Computed values

With hybrid DFT (HSE06), we obtain for Na₄WO₅ in P-1, no. 2 a calculated band gap of 5.06 eV.
With DFT (r2SCAN), we obtain for barium hexaboride in Pm-3m, no. 221 a calculated band gap of 0.00 eV.
With hybrid DFT (HSE06), we obtain for BaW₂O₆ in Pmma, no. 51 a calculated band gap of 0.00 eV.
Measurements on Sb2Te2Se (R-3m) find a band gap of 0.34 eV (296 K, optical transmission). With hybrid DFT (HSE06), we obtain for tetradymite-type Sb₂Te₂Se (remark: without spin-orbit coupling) a calculated band gap of 0.36 eV.
Calculations on YCu₄P₃ in P4/nmm, no. 129 with DFT (r2SCAN) yield a calculated band gap of 0.00 eV.
With DFT (r2SCAN), we obtain for Sc₆As₅Te in C2/m, no. 12 a calculated band gap of 0.00 eV.
Calculations on InGa₂AlO₆ in C2/c, no. 15 with hybrid DFT (HSE06) yield a calculated band gap of 3.88 eV.
With r2SCAN+U, we obtain for strontium metavanadate in C2/c, no. 15 a calculated band gap of 3.65 eV.